Computed values

Nb₄Co₃ [P6/mmm, no. 191]; HSE06 hybrid DFT; enthalpy of formation: 0.17 eV per atom
UIr₆Ge₆ [P6/mmm, no. 191]; HSE12 (remark: not the ground state); DOS near EF (about ±0.4 eV): 0.201 states/eV per atom; spin polarization P close to the Fermi level: -4.97 %; largest single-site spin moment (m_max): 1.864 Bohr magnetons
ordered WS₁.₅Se₀.₅ [Cm, no. 8]; r2SCAN+rVV10; hole eff. mass (directional harmonic avg.): 0.689 m_0
Hf₂ZrGeO₈ [I4̄2m, no. 121]; r2SCAN meta-GGA; enthalpy of formation: -3.37 eV per atom
Na₂CdBr₄ [Cmmm, no. 65], -0.75% [001] uniaxial strain; Hartree-Fock; strong-absorption onset (α = 10 μm⁻¹): 11.45 eV; reflectance R at λ = 589 nm: 4.021 %; n at 589 nm: 1.502; k (589 nm): 0.000; n at 193 nm: 1.570; k (193 nm): 0.000
Zr₆ZnBi₂ [P6̄2m, no. 189]; AM05 (remark: doubtful: it includes the strain energy of another functional's geometry); enthalpy of formation: -0.38 eV per atom
CuInSn2O6 [R3]; HSE06 hybrid DFT (remark: doubtful: it includes the strain energy of another functional's geometry); enthalpy of formation: -1.43 eV per atom
ZnSiP2 [Pna21], +1.5% uniaxial strain along [100]; TASK; strong-absorption onset (α = 10 μm⁻¹): 3.405 eV; reflectance R at λ = 589 nm: 26.23 %; n at 589 nm: 3.099; k (589 nm): 0.000; n at 193 nm: 2.251; k (193 nm): 2.678 [measured: unstrained ZnSiP2 (I-42d): refractive index 3.31 (at 600 nm, in the basal plane, 300 K)]
Zr₂WTi₂C₅ [R3̄m, no. 166], at 16 gigapascals; HSE06 hybrid DFT; mean atomic volume: 10.6 Å³/atom
BaAg₂As₂ [I4/mmm, no. 139], uniaxial [001] strain of +1.6%, laterally clamped; r2SCAN meta-GGA; reflectance R at λ = 589 nm: 38.14 %; n at 589 nm: 2.912; k (589 nm): 1.877; n at 193 nm: 1.385; k (193 nm): 1.772
K2NaGeOF5 [I4mm], +1.5% biaxial strain in the (110) plane; DFT (PBEsol); hole eff. mass (directional harmonic avg.): 2.640 m_0; ΔE vs. the undeformed cell: 1.043 meV per atom; average in-plane normal stress (+ tensile, − compressive): 1.204 GPa
Sb₄S₂Se₃Te [Pm, no. 6]; r2SCAN+D3(BJ) (remark: doubtful); n at 193 nm: 0.952
Ta₃WAl₁₂ [Immm, no. 71]; DFT (PBEsol); mean atomic volume: 15.4 Å³/atom
NaCu₇O₄ [C2/m, no. 12]; vdW-DF-cx; average electron effective mass: 1.46 m_0
Ta₄ReWMnCu [Pmm2, no. 25]; HSE06 hybrid DFT; calculated band gap: 0.00 eV
La₃In₄Ge₂ [C2/m, no. 12]; r2SCAN meta-GGA; mean atomic volume: 27.9 Å³/atom
Hg2TeS [P4/mmm]; PET-OMat-S (machine-learned potential); lowest zone-center optical phonon frequency (negative if imaginary): -47.70 cm⁻¹
HfSTe [P2₁/m, no. 11]; r2SCAN+rVV10; total energy with respect to the R3̄m structure: -9.59 meV per atom
V₆Cr₅Al [Immm, no. 71]; DFT (PBEsol) (remark: without LO-TO splitting); top zone-centre optical mode: 402 cm⁻¹
Sr₂C₃ [Pnnm, no. 58]; DFT (PBEsol) (remark: doubtful); hole eff. mass (directional harmonic avg.): 1.510 m_0
PdCu [R3̄m, no. 166], at 9 gigapascals; rSCAN; mean atomic volume: 12.8 Å³/atom [measured: PdCu (Pm-3m) at ambient pressure: volume 13.34 Å³/atom (diffraction)]
K2PbHfSe4 [P2/m]; DFT (PBEsol) (remark: doubtful); average electron effective mass: 0.51 m_0
CdHg3MgTe5 [R3m]; HSE06 hybrid DFT (remark: doubtful: it includes the strain energy of another functional's geometry); enthalpy of formation: -0.49 eV per atom
Ag₂HgSiS₄ [Pmn2₁, no. 31]; MGGAC; average electron effective mass: 0.25 m_0